[DFT (PBEsol)] delafossite LaCuO2 [R-3m]: calculated band gap = 2.42 eV
[DFT-LDA] W3MoTe8 [P-6m2]: mean electron mass = 0.40 m_e
[DFT (PBE)] ZnNiPCl [I-4m2], at 3 GPa: change in volume = -3.450 %
[DFT (PBE)] alpha-quartz-type iron(III) phosphate (remark: not the ground state): calculated band gap = 1.23 eV
[DFT (PBEsol)] Li2CrO4 [Cmcm]: density = 2.895 g/cm³, mean distance to the nearest neighbour = 1.747 Å, lattice constant a = 5.663 Å, lattice constant b = 8.438 Å, lattice constant c = 6.236 Å, mean distance from the Li site to its first shell of neighbours = 2.092 Å; vs experimental value: Li2CrO4 (phenacite structure, R-3): density = 2.426 g/cm³
[PET-OMAD-S (machine-learned potential)] Cu [Fm-3m], +3% biaxial strain in the (110) plane: volume = 11.8 Å³/atom; vs experimental value: unstrained Cu (Fm-3m): volume = 11.83 Å³/atom (diffraction)
[r2SCAN meta-GGA] In3GaP2As2 [R3m]: elastic constant C33 = 130.4 GPa, elastic constant C44 = 30.27 GPa, Poisson's ratio (Hill average) = 0.275, Vickers hardness (empirical estimate) = 5.239 GPa, longitudinal speed of sound in a polycrystal = 4.702 km/s, transverse speed of sound in a polycrystal = 2.619 km/s
[MACE-MPA-0 (machine-learned potential)] alpha-gallium orthophosphate [P3121]: energy of formation = -2.30 eV/atom; vs experimental value: formation enthalpy = -1413 kJ/mol, or -2.441 eV/atom (trigonal)
[CHGNet 0.3.0+D3(BJ) (machine-learned potential)] sodium ferrite (NaFeO2) [C2/m], -2% biaxial strain in the (001) plane (remark: doubtful): energy relative to the unstrained cell = 5.908 meV/atom, mean in-plane stress, positive in tension = -4.687 GPa
[PET-MAD-S 1.6 (machine-learned potential)] SnSi4C3Ge2 [P3m1]: elastic constant C44 = 50.18 GPa
[DFT (PBEsol)] bismuth antimonate (BiSbO4) [P-4m2], at 15 GPa: density of states within about 0.2 eV of the Fermi level = 0.154 states/eV per atom
[DFT (PBEsol)] SnSe, sheet, -1% biaxial strain in its plane (remark: doubtful): hole mass (harmonic mean over directions) = 0.078 m_e
[revTPSS] PbHgTe2 [R-3m], at 3 GPa: density of states within about 0.2 eV of the Fermi level = 0.336 states/eV per atom, mean Fermi velocity = 6.874 10⁵ m/s
[DFT (PBEsol)] W3CrO12 [P4/mmm], on the lattice of W3MoO12 (remark: doubtful): mean distance to the nearest neighbour = 1.887 Å, mean distance from the Cr site to its 6 nearest neighbours = 1.872 Å
[PBE+D3(BJ)] InBNSb [P3m1] (remark: without LO-TO splitting): top optical phonon = 843 cm-1
[DFT (PBEsol)] HgZnOSe [P3m1]: volume = 18.8 Å³/atom